Formula & Space group & System & Method & Remark & Result & measured \\
\hline
LiSbTe$_{2}$(10-10) slab & No. 164 & 7.4 Å film & r2SCAN & - & electron affinity (EA) 4.0 eV & - \\
Pd$_{2}$GdP$_{2}$(1 0 0) slab & No. 139 & 4.1 Å film & PBE & - & magnetic moment per atom 1.4 μB/atom & - \\
AlSb(1 1 0) slab & No. 216 & 6.5 Å film & LAK & - & ionization potential 5.0 eV & ionisation energy 5.15 eV (single crystal, (110) face, photoelectric threshold) \\
Si$_{2}$CGe & No. 156 & neutral V$_{Si}$ defect (site 3 of 6), 36-atom cell, from the pure elements & LDA & doubtful: it includes the strain energy of another functional's geometry & formation energy E$_{f}$ -1.2 eV & - \\
Heusler TiCo2Mn & Fm-3m & (110) surface, 4.1 Å film & r2SCAN & doubtful & magnetic moment per atom 1.2 μB/atom & - \\
orthorhombic GeS & No. 62 & - & HSE06@PBE & - & theoretical minimum vertical band gap 1.963 eV & smallest direct gap 1.7 eV (single crystal, 20 K, photoreflectance) \\
PtMoS$_{3}$Se & No. 6 & atomically thin sheet, 1 layer & r²SCAN+rVV10 & - & largest single-site spin moment (m$_{max}$) 0.000 Bohr magnetons & - \\
Pb$_{4}$PtRh(1 1 0) slab & No. 67 & 10.1 Å film & PBE & - & average nearest-neighbor distance 2.817 Å; vertical distance between the film's topmost and bottommost nuclei 9.448 Å; shortest interatomic distance 2.720 Å & - \\
B1 PbS(0 0 1) slab & - & 11.8 Å film & PBEsol & - & electron affinity (EA) 3.3 eV & PbS (Fm-3m): electron affinity 4.6 eV (300 K) \\
Cd$_{3}$SeS$_{2}$ & No. 44 & - & r2SCAN & - & volume per atom 26 A^3/atom & - \\
BiAgS$_{2}$(11-20) slab & No. 166 & 8.1 Å film & PBE0@PBE & - & electron affinity (EA) 3.3 eV & - \\
Au$_{5}$K & No. 191 & Sr$_{K}$ defect, 1 in 6 & MS2 & doubtful: it includes the strain energy of another functional's geometry & substitutional energy -1.6 eV & - \\
Co & - & (111) thin film, about 10 Å thick & PBE & doubtful: a missing or small moment may come from starting with too little spin, or none & average nearest-neighbor distance 2.411 Å; vertical height h between the lowest and highest atoms 7.876 Å & - \\
WSSe & No. 8 & atomically thin sheet, 2 layers & r²SCAN+D3(BJ) & - & average nearest-neighbor distance 2.444 Å; vertical height h between the lowest and highest atoms 9.865 Å; mean layer spacing 6.432 Å & - \\
VTiC$_{2}$ & No. 166 & neutral v$_{V}$ defect, 28-atom cell, from the pure elements & PET-OMAD-S (machine-learned potential) & - & formation energy E$_{f}$ 6.4 eV & - \\
Ag$_{2}$SrAs$_{2}$ & No. 139 & - & PBE & - & average DOS within approximately ±0.4 eV of the Fermi level 0.355 states/eV per atom & - \\
CaSn & Cmcm & (100) surface, 4.8 Å film & PBE & - & theoretical band gap 0.0 eV & - \\
Bi$_{3}$SbS$_{2}$Te$_{3}$Se & No. 8 & - & rev-vdW-DF2 & - & volume per atom 30 A^3/atom & - \\
beta-SiC(1 1 0) slab & - & 6.2 Å film, hydrogen-capped & PBE+D3(BJ) & - & theoretical band gap 2.5 eV & bulk SiC (beta, F-43m): band gap 2.4 eV \\
rock-salt ScSb & Fm-3m & (001) surface, 11.8 Å film & RPBE & - & theoretical band gap 0.0 eV & - \\
GeSb$_{2}$STe$_{3}$ & No. 160 & Bi$_{Ge}$ defect, 1 in 4 & revTPSS & - & theoretical largest E$_{g}$ near the Fermi energy 0.240 eV; theoretical E$_{LUMO}$ − E$_{HOMO}$ 0.000 eV & - \\
Nb$_{2}$C(10-10) slab & No. 164 & 5.4 Å film & PBE & - & work function 3.4 eV & - \\
bct Sn(1 1 0) slab & No. 139 & 10.0 Å film & PBE & doubtful & specific surface energy 0.3 J/m2 & Sn (I41/amd): mean surface energy 0.68 J/m² (at the melting point) \\
Mn2SiGe & P21 & - & LDA & - & average DOS within approximately ±0.2 eV of the Fermi level 0.828 states/eV per atom; near-E$_{F}$ spin polarization -29.07 %; largest single-site spin moment (m$_{max}$) 0.960 Bohr magnetons & - \\
NiPtPdCo & No. 6 & - & rVV10 & - & average DOS within approximately ±0.4 eV of the Fermi level 1.298 states/eV per atom; near-E$_{F}$ spin polarization -53.44 %; largest single-site spin moment (m$_{max}$) 1.879 Bohr magnetons & - \\
LuF$_{3}$(10-10) slab & No. 164 & 13.4 Å film & PET-OMAD-S (machine-learned potential) & - & specific surface energy 0.3 J/m2 & - \\
ZnAu$_{2}$SiO$_{4}$ & No. 164 & neutral V$_{O}$ defect (3-fold site), 32-atom cell & PBE+D3 & doubtful & average DOS within approximately ±0.4 eV of the Fermi level 0.569 states/eV per atom & - \\
TaScGe$_{2}$Te$_{2}$ & No. 99 & neutral Te$_{Ge}$ defect, 24-atom cell, from the pure elements & LDA & doubtful: it includes the strain energy of another functional's geometry & formation energy E$_{f}$ 0.7 eV & - \\
ordered W$_{0.75}$Mo$_{0.25}$O$_{3}$ & No. 99 & neutral Mo$_{W}$ defect (site 3 of 3), 32-atom cell & PBEsol & - & average nearest-neighbor outward relaxation at the defect site -0.008 Å; displacement d$_{max}$ of the most displaced host atom 0.017 Å & - \\
gamma-AlH$_{3}$(0 1 0) slab & - & 7.4 Å film & LDA & doubtful: it includes the strain energy of another functional's geometry & specific surface energy 0.4 J/m2 & - \\
ZrO2 & Pnma & (010) surface, 6.8 Å film & PBE & - & ionization potential 5.7 eV & - \\
TiMo & Cmmm & (010) surface, 6.9 Å film & PBEsol & - & work function 4.8 eV & - \\